First-principles data

GGA-PBEsol run on zinc blende ZnS (#216), +1% (001) biaxial strain finished: volume = 19.5 Å³ per atom; vs expt.: unstrained ZnS (F-43m): volume = 20.51 Å³/atom (diffraction)
LDA run on CsRbSn2I6 (P4/mmm) finished: volume = 44.8 Å³ per atom
PET-OMAD-S+D3(BJ) (machine-learned potential) run on VCu₃Se₂S₂ (#35), +2.4% (010) biaxial strain finished: volume = 19.1 Å³ per atom
SCAN run on cubic LaAlO3 (Pm-3m), -1.6% uniaxial strain along [111] finished: volume = 10.8 Å³ per atom; vs expt.: unstrained LaAlO3 (Pm-3m): volume = 11.11 Å³/atom (diffraction)